First-principles data

Calculations on cubic ScSeCl (F-43m) with GW (G₀W₀@PBE) yield a calculated band gap of 2.65 eV.

Calculations on rutile GeO2 with HSE yield a calculated band gap of 3.85 eV. As measured, GeO2 (P42/mnm) has a band gap of 4.68 eV (rutile, 10 K, optical absorption).

With DD-r²SCANH, we obtain for monoclinic CdZn2SSe2 (Cm) (+2% uniaxial deformation along [100]) a calculated band gap of 2.45 eV.

With PBEsol+DMFT, we obtain for cubic VIr2Ga (Fm-3m) a calculated band gap of 0.00 eV.

With r²SCAN, we obtain for tetragonal TiCuAg (I4mm) a calculated band gap of 0.00 eV.

Calculations on tetragonal Ga4CN2O (I-42m) (using the Al4CN2O cell parameters) with HSE yield a calculated band gap of 3.28 eV.

With PBEsol0, we obtain for InSe (R-3m) a calculated band gap of 1.59 eV. When InSe (γ, R3m) is measured, the band gap is 1.29 eV.

With MVS, we obtain for rhombohedral CdGaSbS (R3m) a calculated band gap of 1.23 eV.